Computed values

[PBE+U] Gd3WO6Br3 (space group P63/m): largest local spin magnetic moment μ_spin = 6.840 Bohr magnetons
[PBE+U] groutite (HMnO2), from an orthorhombic Pmc2_1 starting model (remark: not the ground state): largest local spin magnetic moment μ_spin = 3.845 Bohr magnetons
[PBE] orthorhombic Nb3Ni4C7 (space group Cmcm, orthorhombic): largest local spin magnetic moment μ_spin = 0.000 Bohr magnetons
[PBE+U] orthorhombic NaMn5F12 (space group Cmmm, orthorhombic): largest local spin magnetic moment μ_spin = 4.670 Bohr magnetons
[PBE+U] orthorhombic CrCo3Ge2O8 (space group Imma, orthorhombic): largest local spin magnetic moment μ_spin = 3.310 Bohr magnetons
[r2SCAN] orthorhombic Pb2FeNbO6 (space group Pmm2, orthorhombic), (001)-layered antiferromagnetic order: largest local spin magnetic moment μ_spin = 4.066 Bohr magnetons [measured: PbFe0.5Nb0.5O3 (alloy, rhombohedral perovskite, R3): ordered moment 2.55 μB (polycrystal, for Fe, 4.2 K, neutron diffraction)]
[PBE] rhombohedral Ta2Mo4Fe7 (space group R-3m, rhombohedral): largest local spin magnetic moment μ_spin = 1.480 Bohr magnetons
[LDA] perovskite rubidium manganese fluoride, +2.4% biaxial strain parallel to (001): largest local spin magnetic moment μ_spin = 4.776 Bohr magnetons
[PBE+U] tetragonal Sr2NiTl2O6 (space group I4/mmm, tetragonal): largest local spin magnetic moment μ_spin = 1.620 Bohr magnetons
[r2SCAN] olivine iron phosphate (remark: not the ground state): largest local spin magnetic moment μ_spin = 4.188 Bohr magnetons [measured: ordered moment 4.15 μB (for Fe, at 2 K, by neutron diffraction, on a powder)]
[PBEsol] CaCr2O4 (space group Fd-3m), spins ferromagnetic: largest local spin magnetic moment μ_spin = 2.843 Bohr magnetons [measured: CaCr2O4 (Pnma): ordered moment 2.88 μB (for Cr, 1.5 K, neutron powder diffraction)]
[r2SCAN] rhombohedral ScMn2NbO6 (space group R3, rhombohedral): largest local spin magnetic moment μ_spin = 4.490 Bohr magnetons
[r2SCAN] tetragonal CsRb2VF7 (space group P4/mbm, tetragonal): largest local spin magnetic moment μ_spin = 0.960 Bohr magnetons
[PBE+U] GdAuIn4 (space group Cmcm): largest local spin magnetic moment μ_spin = 6.970 Bohr magnetons
[r2SCAN] hexagonal Sr3Cr2WO9 (space group P63/mmc, hexagonal): largest local spin magnetic moment μ_spin = 2.730 Bohr magnetons
[PBE] ilmenite-type MnSnO3 (space group R-3), -3% biaxial strain in the (0001) plane: largest local spin magnetic moment μ_spin = 4.412 Bohr magnetons, energy difference ΔE with respect to the unstrained lattice = 21.01 meV/atom, average in-plane stress (tensile positive) = -8.883 GPa